Simulation summary

Within HSE06, AgScAu2Si2 (space group Amm2) is found to have a calculated E_gap of 0.00 eV. Within rev-vdW-DF2, monoclinic Al2TeS (space group C2/m, No. 12) is found to have a calculated E_gap of 0.95 eV. Within r²SCAN, Zr2P2O (space group C2/m) (-3% biaxial strain in the (100) plane, other dimensions held) is found to have a calculated E_gap of 0.00 eV. Within revM06, tetragonal strontium titanium oxide (Sr4Ti3O10) (space group I4/mmm, No. 139) is found to have a calculated E_gap of 5.42 eV. When Sr4Ti3O10 (I4/mmm) is measured, the band gap is 3.39 eV (film, 49.3 nm, in the basal plane, ellipsometry and reflectivity). orthorhombic Ti-Mo-Ir compound Ti3MoIr2 (space group Cmmm, No. 65) was studied in BLYP, where its calculated E_gap equals 0.00 eV. triclinic SiGe3S4Se4 (space group P1, No. 1) was studied in DD-RSH-CAM, where its calculated E_gap equals 3.58 eV. orthorhombic Li3Sc3Ag3AlGa2 (space group Imm2, No. 44) was studied in WC (remark: doubtful: the gap is so narrow that the bands may be crossed or inverted), where its calculated E_gap equals 0.02 eV. Within CAM-B3LYP, orthorhombic CdSeO4 (space group Pmn2_1, No. 31) is found to have a calculated E_gap of 7.33 eV. Within rVV10, 2H-TaS2 (space group P6_3/mmc, No. 194) (under uniaxial strain of -1.5% in the [11-20] direction) is found to have a calculated E_gap of 0.00 eV. monoclinic CdZn2SSe2 (space group Cm, No. 8) was studied in WC, where its calculated E_gap equals 0.92 eV. Within HSE06, tetragonal copper indium gallium sulfide (Cu2InGaS4) (space group I-4, No. 82) (under uniaxial strain of -0.75% in the [110] direction) is found to have a calculated E_gap of 1.73 eV. Within GW (G0W0 from HSE06), rhombohedral cesium nitride (CsN3) (space group R-3m, No. 166) is found to have a calculated E_gap of 6.68 eV. Within DSH, orthorhombic BiAsS3 (space group Pmn2_1, No. 31) is found to have a calculated E_gap of 1.71 eV. MgCd3Te4 (space group P3m1) was studied in HSE06, where its calculated E_gap equals 1.84 eV. Within rMS-RPBEl, tetragonal magnesium zinc telluride (MgZnTe2) (space group P-4m2, No. 115) (4/4 superlattice) is found to have a calculated E_gap of 1.78 eV. Within SG4, monoclinic Sr2ZnCd3Sn2Si2 (space group C2, No. 5) is found to have a calculated E_gap of 0.00 eV. Within r2SCAN0, Sr2HgO3 (space group R-3m) is found to have a calculated E_gap of 4.67 eV. Within HSE06, SrCaS2 (space group R-3m) is found to have a calculated E_gap of 3.42 eV. Within GW (G0W0 from r2SCAN), tetragonal Zr-Ti-Ag-In compound ZrTiAg2In2 (space group P-4m2, No. 115) (remark: doubtful: the gap is so narrow that the bands may be crossed or inverted) is found to have a calculated E_gap of 0.09 eV. Within LDA, trigonal beryllium cadmium mercury sulfide (BeCdHgS3) (space group P3m1, No. 156) is found to have a calculated E_gap of 0.81 eV. monoclinic lead mercury selenide (Pb5HgSe6) (space group C2/m, No. 12) was studied in r²SCAN, where its calculated E_gap equals 0.34 eV. orthorhombic magnesium palladium oxide (Mg2PdO4) (space group Cmmm, No. 65) was studied in HSE06, where its calculated E_gap equals 3.54 eV. Within TM, HfNbV2C4 (space group Cmmm) is found to have a calculated E_gap of 0.00 eV. Within LDA, rhombohedral Mg2SSe (space group R-3m, No. 166) is found to have a calculated E_gap of 1.79 eV.